crystal, symmetry, system, functional, remark, result, experiment
Zr2Ni2GeSb, "I-42d, #122", -, DFT (r2SCAN), -, N(E) within ~0.4 eV of EF 0.384 states/eV per atom, -
Pd6CoNi2Sn3, "C2/m, #12", -, DFT (r2SCAN), -, N(E) within ~0.4 eV of EF 0.409 states/eV per atom; spin polarisation near the Fermi level -11.31 %; largest on-site spin moment 1.948 Bohr magnetons, -
Pd2TeSe3, "Pc, #7", +1.5% biaxial strain parallel to (010), vdW-DF2, -, N(E) within ~0.4 eV of EF 0.570 states/eV per atom, -
K2OsRuF12, "C2, #5", -, DFT (r2SCAN), "doubtful: a missing or small moment may come from starting with too little spin, or none", N(E) within ~0.4 eV of EF 1.049 states/eV per atom, -
Sc8AsPBi6, "Immm, #71", +0.5% biaxial strain parallel to (100), DFT-PBEsol, -, N(E) within ~0.4 eV of EF 0.294 states/eV per atom; E_strain 0.485 meV atom⁻¹; mean biaxial stress (tension positive) 0.606 GPa, -
Ca4Ni4Si3Ge, "R3, #146", +3% biaxial strain parallel to (0001), DFT (LDA), -, N(E) within ~0.4 eV of EF 0.414 states/eV per atom, -
HfNbCS, "P3m1, #156", -, DFT (r2SCAN), -, N(E) within ~0.4 eV of EF 0.323 states/eV per atom; energy relative to the ordered P-6m2 structure 3.556 meV atom⁻¹, -
Au8In2SnPbSb4, Cmmm, -, SG4, -, N(E) within ~0.4 eV of EF 0.433 states/eV per atom, -
Co2Pt2Ni3Al7, "P4/mmm, #123", -, DFT-PBEsol, -, N(E) within ~0.4 eV of EF 0.455 states/eV per atom; G_Hill 65.93 GPa; aggregate Young's modulus Y (VRH) 177.1 GPa; c11 236.0 GPa; c12 152.8 GPa; c13 174.9 GPa, -
NpB2C, "R-3m, #166", -, hybrid DFT (HSE06), -, N(E) within ~0.4 eV of EF 0.210 states/eV per atom; spin polarisation near the Fermi level 34.73 %; largest on-site spin moment 3.109 Bohr magnetons, "ordered moment 1.05 μB (for Np, 4 K, 237Np Mössbauer spectroscopy)"
Ta5Mo3, "P4/mmm, #123", -, r2SCAN+rVV10, -, N(E) within ~0.4 eV of EF 0.891 states/eV per atom, -
Ta6W5Ru, Immm, -, MGGAC, -, N(E) within ~0.4 eV of EF 0.555 states/eV per atom, -
IrAlO4, "I4_1md, #109", -, DFT (r2SCAN), -, N(E) within ~0.4 eV of EF 0.305 states/eV per atom, -
Nb2SSeTe2, "P3m1, #156", -0.5% biaxial strain parallel to (0001), DFT (r2SCAN), -, N(E) within ~0.4 eV of EF 0.731 states/eV per atom, -
FeCuSi, "Cmcm, #63", at 16 GPa, HISS, -, N(E) within ~0.4 eV of EF 0.186 states/eV per atom; largest on-site spin moment 2.572 Bohr magnetons, -
Ti3C2Si, "P6_3/mmc, #194", [11-20]–[0001] shear strain: +2.25%, TASK, -, N(E) within ~0.4 eV of EF 0.289 states/eV per atom, -
RuW3Ni2Cu2Al8, "Fmmm, #69", -, DFT (LDA), -, N(E) within ~0.4 eV of EF 0.504 states/eV per atom, -
AuIn2, "Pnma, #62", +2% biaxial strain parallel to (010), SOGGA11, doubtful, N(E) within ~0.4 eV of EF 0.372 states/eV per atom, -
Ni5InCu4Bi2, "Cm, #8", -, HISS, -, N(E) within ~0.4 eV of EF 0.339 states/eV per atom, -
In5GaNAs5, Cm, -, DFT (r2SCAN), -, N(E) within ~0.4 eV of EF 0.101 states/eV per atom, -
CoCu4Al7, "Cmm2, #35", at 16 GPa, BLYP, -, N(E) within ~0.4 eV of EF 0.371 states/eV per atom, -
UCo3, "R-3m, #166", +4.5% biaxial (0001) strain at constant perpendicular cell length, PBEsol+SOC, doubtful, N(E) within ~0.4 eV of EF 1.897 states/eV per atom; largest on-site spin moment 1.378 Bohr magnetons; largest orbital moment magnitude on any atom 0.850 Bohr magnetons, -
Pd4In3Sn3, "P2/c, #13", -, DFT-PBEsol, -, N(E) within ~0.4 eV of EF 0.389 states/eV per atom, -
HfTiAg10, "I4/mmm, #139", "under uniaxial strain of +1% in the [001] direction, other dimensions fixed", DFT-PBEsol, -, N(E) within ~0.4 eV of EF 0.564 states/eV per atom; E_strain 0.882 meV atom⁻¹; uniaxial normal stress (compression negative) 1.523 GPa, -